Calculated properties

Compound & Space group & Case & Method & Volume per atom [Å^3/atom] & measured \\
\hline
SrAuSn2Si & I4mm & - & PET-OMat-S (machine-learned potential) & 25 & - \\
famatinite (Cu$_3$SbS$_4$) & - & under biaxial strain of +1.6% in the (100) plane & HSE06 & 20 & unstrained Cu3SbS4 (I-42m): volume = 19.49 Å³/atom (diffraction) \\
beta-tungsten silicide & - & - & N12 & 13 & WSi2 (I4/mmm): volume = 13.48 Å³/atom (diffraction) \\
strontium titanium tin oxide Sr$_2$TiSnO$_6$ & I4/m & - & MACE-MPA-0 (machine-learned potential) & 13 & - \\
intermetallic Sc$_9$Hf$_2$Zr & Immm & - & SevenNet-0 (machine-learned potential) & 24 & - \\
potassium thallium fluoride K$_3$TlF$_4$ & Pm$\bar{3}$m & - & r²SCAN+D3(BJ)-ATM & 19 & - \\
indium gallium nitride In$_5$Ga$_3$N$_8$ & Cm & - & r²SCAN+rVV10 & 14 & - \\
V5Ag & P2/m & - & r²SCAN+SOC & 14 & - \\
manganese gallium germanide MnGaGe & P4/nmm & -0.8% strain applied along the [100] axis & MACE-MPA-0 (machine-learned potential) & 15 & - \\
BaTeWO$_6$ & P3 & - & PET-OMAD-S+D3(BJ) (machine-learned potential) & 16 & - \\
beta-cristobalite silicon(IV) oxide & I$\bar{4}$2d & under biaxial strain of -0.8% in the (001) plane & r²SCANh & 15 & unstrained SiO2 (P3221): volume = 12.58 Å³/atom (298 K, diffraction) \\
magnesium aluminum indium oxide Mg$_2$AlIn$_3$O$_8$ & R$\bar{3}$m & - & PBEsol & 12 & - \\
intermetallic RuPt$_2$Zn & I$\bar{4}$m2 & - & r2SCAN & 14 & - \\
Au2AgAl & P4/mmm & - & r2SCAN & 17 & - \\
CaPt$_2$BP & I4mm & - & r2SCAN & 15 & - \\
BaInPdCd & R3m & - & PBEsol & 28 & - \\